Task: estimate the r2SCAN+rVV10 result for Ba2Sr3As4 (P2_1/c).
Answer: ratio of bulk modulus to shear modulus 1.62, longitudinal sound velocity vL 3.88 km s⁻¹, vt 2.26 km s⁻¹, average sound velocity 2.51 km s⁻¹, Debye temperature (ΘD) 237 K and minimum lattice thermal conductivity 0.47 W m-1 K-1

Task: estimate the r²SCAN result for LaTiRh2Al (I-4m2) (remark: metallic, and in good metals electrons carry most of the heat).
Answer: ratio of bulk modulus to shear modulus 11.5, longitudinal sound velocity vL 4.24 km s⁻¹, vt 1.18 km s⁻¹, average sound velocity 1.35 km s⁻¹, Debye temperature (ΘD) 150 K and minimum lattice thermal conductivity 0.51 W m-1 K-1

Q: What does r2SCAN+rVV10 give for K3Bi5Cu2S10 (Pnnm)?
A: The ratio of bulk modulus to shear modulus is 1.80, the longitudinal sound velocity vL is 3.58 km s⁻¹, the vt is 2.02 km s⁻¹, the average sound velocity is 2.25 km s⁻¹, the Debye temperature (ΘD) is 229 K and the minimum lattice thermal conductivity is 0.50 W m-1 K-1.

Task: estimate the r²SCAN result for La2ZnIrO6 (P21/c).
Answer: ratio of bulk modulus to shear modulus 3.40, longitudinal sound velocity vL 5.32 km s⁻¹, vt 2.44 km s⁻¹, average sound velocity 2.75 km s⁻¹, Debye temperature (ΘD) 352 K and minimum lattice thermal conductivity 1.0 W m-1 K-1

Q: What does r2SCAN+rVV10 give for La5ZnTe4 (I4/m) (remark: metallic, and in good metals electrons carry most of the heat)?
A: The ratio of bulk modulus to shear modulus is 2.01, the longitudinal sound velocity vL is 3.86 km s⁻¹, the vt is 2.11 km s⁻¹, the average sound velocity is 2.35 km s⁻¹, the Debye temperature (ΘD) is 218 K and the minimum lattice thermal conductivity is 0.44 W m-1 K-1.

Q: What does r²SCAN give for ScTi3In3 (P6_3/m) (remark: metallic, and in good metals electrons carry most of the heat)?
A: The ratio of bulk modulus to shear modulus is 2.25, the longitudinal sound velocity vL is 4.67 km s⁻¹, the vt is 2.47 km s⁻¹, the average sound velocity is 2.76 km s⁻¹, the Debye temperature (ΘD) is 302 K and the minimum lattice thermal conductivity is 0.72 W m-1 K-1.

Task: estimate the r²SCAN result for ErPt3Al5 (Pnma) (remark: metallic, and in good metals electrons carry most of the heat).
Answer: ratio of bulk modulus to shear modulus 3.09, longitudinal sound velocity vL 4.62 km s⁻¹, vt 2.19 km s⁻¹, average sound velocity 2.47 km s⁻¹, Debye temperature (ΘD) 287 K and minimum lattice thermal conductivity 0.76 W m-1 K-1

Q: What does r2SCAN+rVV10 give for BaLaAgSe2S (Cmcm)?
A: The ratio of bulk modulus to shear modulus is 1.82, the longitudinal sound velocity vL is 3.86 km s⁻¹, the vt is 2.18 km s⁻¹, the average sound velocity is 2.42 km s⁻¹, the Debye temperature (ΘD) is 239 K and the minimum lattice thermal conductivity is 0.50 W m-1 K-1.

Task: estimate the r²SCAN result for La2Ni4GeAs3 (P-4m2) (remark: metallic, and in good metals electrons carry most of the heat).
Answer: ratio of bulk modulus to shear modulus 2.13, longitudinal sound velocity vL 5.04 km s⁻¹, vt 2.70 km s⁻¹, average sound velocity 3.02 km s⁻¹, Debye temperature (ΘD) 350 K and minimum lattice thermal conductivity 0.88 W m-1 K-1

Q: What does r²SCAN give for BaMn2As2 (I4/mmm)?
A: The ratio of bulk modulus to shear modulus is 1.68, the longitudinal sound velocity vL is 3.98 km s⁻¹, the vt is 2.29 km s⁻¹, the average sound velocity is 2.55 km s⁻¹, the Debye temperature (ΘD) is 265 K and the minimum lattice thermal conductivity is 0.58 W m-1 K-1.
In experiments on BaMn2As2 (I4/mmm), the Debye temperature is 246 K (tetragonal ThCr2Si2-type, calorimetric, low-temperature heat capacity).

Task: estimate the r²SCAN result for V3W2Si3 (Ibam) (remark: metallic, and in good metals electrons carry most of the heat).
Answer: ratio of bulk modulus to shear modulus 1.71, longitudinal sound velocity vL 6.80 km s⁻¹, vt 3.90 km s⁻¹, average sound velocity 4.33 km s⁻¹, Debye temperature (ΘD) 543 K and minimum lattice thermal conductivity 1.4 W m-1 K-1

Q: What does r²SCAN give for BaCd2Ge2 (I4/mmm) (remark: metallic, and in good metals electrons carry most of the heat)?
A: The ratio of bulk modulus to shear modulus is 1.90, the longitudinal sound velocity vL is 3.62 km s⁻¹, the vt is 2.01 km s⁻¹, the average sound velocity is 2.24 km s⁻¹, the Debye temperature (ΘD) is 228 K and the minimum lattice thermal conductivity is 0.50 W m-1 K-1.

Q: What does r²SCAN give for La2ZrO5 (Pnma)?
A: The ratio of bulk modulus to shear modulus is 2.32, the longitudinal sound velocity vL is 6.17 km s⁻¹, the vt is 3.23 km s⁻¹, the average sound velocity is 3.61 km s⁻¹, the Debye temperature (ΘD) is 430 K and the minimum lattice thermal conductivity is 1.1 W m-1 K-1.

Task: estimate the r²SCAN result for Rb2ScF5 (C2/m).
Answer: ratio of bulk modulus to shear modulus 1.77, longitudinal sound velocity vL 4.01 km s⁻¹, vt 2.28 km s⁻¹, average sound velocity 2.53 km s⁻¹, Debye temperature (ΘD) 291 K and minimum lattice thermal conductivity 0.71 W m-1 K-1

Q: What does r²SCAN give for Y3Rh3In2Sn (Amm2) (remark: metallic, and in good metals electrons carry most of the heat)?
A: The ratio of bulk modulus to shear modulus is 3.75, the longitudinal sound velocity vL is 4.27 km s⁻¹, the vt is 1.90 km s⁻¹, the average sound velocity is 2.14 km s⁻¹, the Debye temperature (ΘD) is 230 K and the minimum lattice thermal conductivity is 0.59 W m-1 K-1.

Task: estimate the r²SCAN result for SrCd2Ge2 (I4/mmm) (remark: metallic, and in good metals electrons carry most of the heat).
Answer: ratio of bulk modulus to shear modulus 3.23, longitudinal sound velocity vL 3.47 km s⁻¹, vt 1.63 km s⁻¹, average sound velocity 1.83 km s⁻¹, Debye temperature (ΘD) 189 K and minimum lattice thermal conductivity 0.45 W m-1 K-1